{"formula": "HfSiO4", "sg": "I41/a", "case": "using the TiSiO4 cell parameters", "xc": "PBEsol", "remark": "without LO-TO splitting", "highest zone-center phonon [cm⁻¹]": 998, "observed": "unstrained HfSiO4 (I41/amd): highest zone-centre phonon 1022 cm⁻¹ (powder, Raman spectroscopy)"}
{"formula": "Ta8Al", "sg": "I4/mmm", "case": "+1% (001) biaxial strain", "xc": "PET-OMAD-S (machine-learned potential)", "remark": "without LO-TO splitting", "highest zone-center phonon [cm⁻¹]": 303}
{"formula": "MoCo", "sg": "P4/mmm", "xc": "vdW-DF2", "remark": "without LO-TO splitting", "highest zone-center phonon [cm⁻¹]": 210}
{"formula": "BaCaOS", "sg": "P63mc", "xc": "r2SCAN", "remark": "without LO-TO splitting", "highest zone-center phonon [cm⁻¹]": 547}
{"formula": "HfAuAl", "sg": "P-62m", "xc": "PET-OMat-S (machine-learned potential)", "remark": "without LO-TO splitting", "highest zone-center phonon [cm⁻¹]": 320}
{"formula": "Mg2GeO4", "sg": "I-42m", "xc": "rigid-ion Morse (force field)", "remark": "doubtful: it relaxed to a cell whose proportions differ from the given one's by over 8%; without LO-TO splitting", "highest zone-center phonon [cm⁻¹]": 848, "observed": "Mg2GeO4 (Fd-3m): highest zone-centre phonon 777 cm⁻¹ (powder, Raman)"}
{"formula": "K2SICl3Br2", "sg": "Fmm2", "xc": "r2SCAN", "remark": "without LO-TO splitting", "highest zone-center phonon [cm⁻¹]": 321}
{"formula": "Fe5Al2", "sg": "R-3m", "xc": "r2SCAN", "remark": "without LO-TO splitting", "highest zone-center phonon [cm⁻¹]": 374}
{"formula": "Cr2Ir", "sg": "Fd-3m", "xc": "HSE06", "remark": "without LO-TO splitting", "highest zone-center phonon [cm⁻¹]": 289}
{"formula": "GeTe2", "sg": "P63mc", "xc": "r2SCAN+rVV10", "remark": "without LO-TO splitting", "highest zone-center phonon [cm⁻¹]": 185}
{"formula": "KSnS3", "sg": "P-1", "case": "-3% biaxial strain in the (001) plane", "xc": "r2SCAN", "remark": "without LO-TO splitting", "highest zone-center phonon [cm⁻¹]": 475}
{"formula": "CuPdSn8", "sg": "C222", "xc": "r2SCAN", "remark": "without LO-TO splitting", "highest zone-center phonon [cm⁻¹]": 153}